Simulation summary

rhombohedral BiI$_{3}$ (No. 148) was studied in r2SCAN, where its ε$_{inf}$ equals 5.81. Experiment gives it an electronic permittivity of 7.1 (in the basal plane).

Within r2SCAN, Ac2O3 (Cmcm) is found to have a total magnetic moment per atom of 0.00 μB/atom.

an Al$_{3}$Sb$_{4}$(11$\bar{2}$0) slab (No. 160) was studied in r2SCAN+rVV10, where its surface energy per unit area equals 0.71 J/m2.

Mo$_{2}$Nb$_{2}$O$_{11}$ (No. 2) was studied in r2SCAN+U, where its E$_{form}$ equals -2.41 eV atom⁻¹.